Simulation summary

tetragonal HfMnAu4 [P4/mmm], (101)-oriented surface, slab thickness = 9.6 Å
functional: MS-B86bl
remark: doubtful: it includes the strain energy of another functional's geometry
surface energy: 1.66 J/m2

α-PbO2-type germanium(IV) oxide
functional: MACE-MPA-0 (machine-learned potential)
bulk modulus: 212 GPa
expt.: bulk modulus 256 GPa (powder, diamond-anvil X-ray diffraction)

hexagonal ruthenium(VI) oxide [P6322], S substitutional on O (S(O)), 1 of 18 replaced
functional: hybrid DFT (HSE06)
density of states within about 0.4 eV of the Fermi level: 0.331 states/eV per atom

Pt3TeS5 [Cm]
functional: r2SCAN+rVV10
density of states within about 0.2 eV of the Fermi level: 0.071 states/eV per atom